At the r2SCAN meta-GGA level, Sc3GaAlN5 (space group I4mm) (+1.5% biaxial strain in the (001) plane, other dimensions held) shows a calculated min. direct gap of 0.798 eV.
According to Tersoff (force field), CSi2 (space group P-3m1, no. 164) (uniaxial strain ε = +0.75% along [11-20]) has an average volume per atom of 12.8 Å³/atom.
At the DFT (PBE) level, HfZrTi2Si8 (space group Cm, no. 8) (under biaxial strain of +1% in the (001) plane, other dimensions fixed) shows a mean density of states in a window of roughly ±0.4 eV centred on E_F of 0.293 states/eV per atom, a strain energy E_s of 3.270 meV/atom and a mean in-plane stress σ_∥ (positive = tensile) of 3.426 GPa.
According to SevenNet-l3i5 (machine-learned potential), Hf3Zr3O2 (space group C2) (-2% biaxial strain in the (001) plane) has an average volume per atom of 17.6 Å³/atom.
At the DFT (PBE) level, a sheet of In2SeS (-1% biaxial strain in its plane) shows a mean nearest-neighbour (NN) spacing of 2.601 Å, an out-of-plane distance between the outermost atoms of 5.316 Å, a minimum distance from In to its nearest neighbors of 2.557 Å and a maximum first-shell bond length around indium of 2.814 Å.
According to MACE-MPA-0 (machine-learned potential), Pb4SSeTe2 (space group C2/m) (remark: without LO-TO splitting) has a highest optical phonon frequency at Γ of 161 cm⁻¹.
At the PBE+D3(BJ) level, antimony telluride (space group R-3m, no. 166) (external pressure of 6 GPa) shows a volume change of -10.23 %.
According to DFT (PBE), HfGeSi4N8 (space group I-4) (-1.5% biaxial strain in the (001) plane) has a lattice constant a of 6.666 Å, a unit cell dimension c of 6.836 Å, a volumetric mass density of 5.199 g/cm^3, a mean nearest-neighbour (NN) spacing of 1.772 Å, a minimum distance from Hf to its nearest neighbors of 2.004 Å and a maximum first-shell bond length around hafnium of 2.004 Å.
According to DFT (PBE), HfZr3V2N6 (space group P-3m1, no. 164) (remark: doubtful) has a calculated bandgap energy of 0.00 eV.
Experimentally, In2O3 (bcc, Ia-3) has a density of 7.18 g/cm³. According to PBE+D3(BJ), indium oxide (space group Fdd2, no. 43) has a volumetric mass density of 7.382 g/cm^3, a mean nearest-neighbour (NN) spacing of 2.127 Å, a lattice constant a of 10.41 Å, a lattice constant b of 15.04 Å, a unit cell dimension c of 3.191 Å and a mean In-site bond distance (CN = 3) of 2.157 Å.
At the HSE06@PBE level, Ga8P7As (space group R3) (+2% biaxial strain in the (0001) plane, other dimensions held) (remark: doubtful: the gap is so narrow that the bands may be crossed or inverted) shows a calculated bandgap energy of 0.07 eV.
According to MACE-MPA-0 (machine-learned potential), Lu2SbBi (space group R-3m, no. 166) has an enthalpy of formation of -0.88 eV/atom.
According to DFT (PBE), FeYAsS (space group P4/nmm, no. 129) has an average volume per atom of 19.8 Å³/atom.
According to DFT (PBE), NaCa4AsO3 (space group P-6m2, no. 187) has a calculated bandgap energy of 0.84 eV.
At the SevenNet-l3i5 (machine-learned potential) level, BaZrPb2Se7 (space group Imma, no. 74) shows an average volume per atom of 32.0 Å³/atom.
According to DFT (PBEsol), LiCaPb2 (space group F-43m, no. 216) has a volumetric mass density of 6.954 g/cm^3, a mean nearest-neighbour (NN) spacing of 3.295 Å, a lattice constant a of 7.610 Å and a mean Pb-site bond distance (CN = 8) of 3.295 Å.
When Ti3Si0.5Al0.5C2 (alloy, P63/mmc) is measured, the density is 4.35 g/cm³ (polycrystal, 298 K). At the DFT (PBEsol) level, Ti6AlSiC4 (space group P-6m2, no. 187) shows a lattice constant a of 3.049 Å, a unit cell dimension c of 18.03 Å, a volumetric mass density of 4.467 g/cm^3 and a mean nearest-neighbour (NN) spacing of 2.202 Å.
At the SCAN level, Sc3TiAl2O9 (space group P4/mmm, no. 123) (remark: doubtful) shows a mean density of states in a window of roughly ±0.4 eV centred on E_F of 0.215 states/eV per atom.
According to DFT-LDA, WHfV2O8 (space group Cmmm, no. 65) has a mean density of states in a window of roughly ±0.4 eV centred on E_F of 0.558 states/eV per atom, a spin polarisation near the Fermi level of 48.79 % and a maximum local spin moment of 1.340 μ_B.
According to DFT (PBEsol), ordered Cd0.5Hg0.5S (space group F-43m, no. 216) has an enthalpy of formation of -0.43 eV/atom.
According to DFT (PBEsol), Li7TaO6 (space group R3, no. 146) (remark: doubtful) has a m_e* of 2.38 m0.
When unstrained BaSnO3 (Pm-3m) is measured, the volume is 13.87 Å³/atom (diffraction). According to DFT (PBE), cubic barium stannate (space group Pm-3m, no. 221) (-2.4% (110) biaxial strain) has an average volume per atom of 14.1 Å³/atom.
At the DFT-LDA level, alumina (space group R3m, no. 160) (-0.75% (0001) biaxial strain) shows a strain energy E_s of 2.032 meV/atom and a mean in-plane stress σ_∥ (positive = tensile) of -4.634 GPa.
According to PBE+D3(BJ), BeIBr (space group Ima2, no. 46) has a calculated min. direct gap of 4.509 eV.